Computed values

* orthorhombic tridymite (silicon dioxide) in C2221, (110) surface plane, 13.2 Å thick layer: PBE+D3 E_vac − E_VBM 6.46 eV [measured: SiO2 (amorphous): ionisation energy 9.4 eV]
* TiO2 (titania) in Pnma, (001) surface plane, 9.0 Å thick layer: PBEsol+U E_vac − E_VBM 6.18 eV [measured: TiO2 (P42/mnm): ionisation energy 7.36 eV (single crystal, (001) face, photoelectron spectroscopy)]
* Cs2TiCl3Br3 in R3m, (11-20) surface plane, 3.7 Å thick layer: GGA-PBEsol E_vac − E_VBM 6.45 eV
* HfZrS2Se2 in Cm, freestanding sheet, 1-layer slab: HSE06@PBE E_vac − E_VBM 6.17 eV
* LiO4I in I41/a, sheet, 2 layers: PBE+D3(BJ) E_vac − E_VBM 8.38 eV
* SnGe2O6 in C2/c, (001) surface, 5.3 Å film: DFT-LDA E_vac − E_VBM 7.38 eV
* GaAl2P2As in Imm2, (010) surface plane, 11.7 Å thick layer: r²SCAN E_vac − E_VBM 5.56 eV
* GeSiO4 in P21, (001) surface, 7.0 Å film: GGA-PBEsol E_vac − E_VBM 8.07 eV
* scotlandite (lead(II) sulfite), (010) surface plane, 10.8 Å thick layer: GGA-PBE E_vac − E_VBM 6.21 eV
* Ga3Al2P5 in R3m, (11-20) surface plane, 5.8 Å thick layer: GGA-PBE E_vac − E_VBM 5.54 eV
* Al2Ga2TeSeS2, freestanding sheet: GGA-PBEsol (remark: doubtful) E_vac − E_VBM 5.41 eV
* LaSi2TaO8 in I-4m2, (100) surface plane, 10.3 Å thick layer: GGA-PBEsol E_vac − E_VBM 7.00 eV
* Pb4SnSe5 in R-3m, (11-20) surface plane, 4.3 Å thick layer: GGA-PBE E_vac − E_VBM 4.68 eV
* GeS (germanium monosulfide), freestanding sheet: GGA-PBE E_vac − E_VBM 4.57 eV
* Rb2NiF6 in Fm-3m, (110) surface, 5.9 Å film: GGA-PBE E_vac − E_VBM 7.75 eV
* vacancy-ordered double perovskite rubidium hexachlorotitanate, (111) surface plane, 5.9 Å thick layer: GGA-PBEsol E_vac − E_VBM 6.65 eV
* ScSb3SeTe5 in Cm, freestanding sheet, 2 monolayers: DFT-LDA (remark: doubtful) E_vac − E_VBM 4.49 eV
* InBP2 in R3m, (11-20) surface plane, 7.3 Å thick layer: GGA-PBE E_vac − E_VBM 4.98 eV
* Al2PSb in Cm, (010) surface plane, 8.3 Å thick layer: DFT-LDA E_vac − E_VBM 5.28 eV
* Te2GeO6 in P21/c, (010) surface, 13.8 Å film: r²SCAN E_vac − E_VBM 7.05 eV
* Ga2BAs3 in P3m1, (11-20) surface, 3.9 Å film: PBE+D3(BJ) E_vac − E_VBM 5.42 eV
* Sc2O3 (scandium(III) oxide) in R-3c, (0001) surface plane, 7.1 Å thick layer: GGA-PBEsol E_vac − E_VBM 8.38 eV
* Sn3S2Se4 in C2/m, freestanding sheet, 1-layer slab: r²SCAN+D3(BJ) E_vac − E_VBM 6.54 eV
* CoSbO4 in Imma, (110) surface plane, 6.3 Å thick layer: GGA-PBEsol E_vac − E_VBM 5.72 eV
* InP (indium(III) phosphide), (110) surface plane, 16.9 Å thick layer: GGA-PBE E_vac − E_VBM 5.17 eV [measured: ionisation energy 5.69 eV (zincblende, (110) face, 300 K, photoemission)]
* CuPt-ordered In2PAs in R3m, (11-20) surface, 8.5 Å film: DFT-LDA E_vac − E_VBM 5.25 eV
* BN (boron nitride) in P-6m2, freestanding sheet, 4 monolayers: rev-vdW-DF2 (remark: doubtful) E_vac − E_VBM 6.04 eV
* Na3VO4 (trisodium vanadate) in I-42m, (100) surface plane, 7.5 Å thick layer: GGA-PBEsol E_vac − E_VBM 5.52 eV
* BeZn2S3 in P3m1, (11-20) surface plane, 3.7 Å thick layer: HSE06@PBE E_vac − E_VBM 7.21 eV
* Si3N4, (0001) film, about 7 Å thick, with Sb for the outermost N: PBE+D3(BJ) E_vac − E_VBM 5.22 eV
* In2Ga2AlP5 in R3m, (11-20) surface, 4.0 Å film: GGA-PBEsol E_vac − E_VBM 5.60 eV
* chalcopyrite cadmium tin arsenide, (110) surface plane, 8.7 Å thick layer: WC E_vac − E_VBM 4.84 eV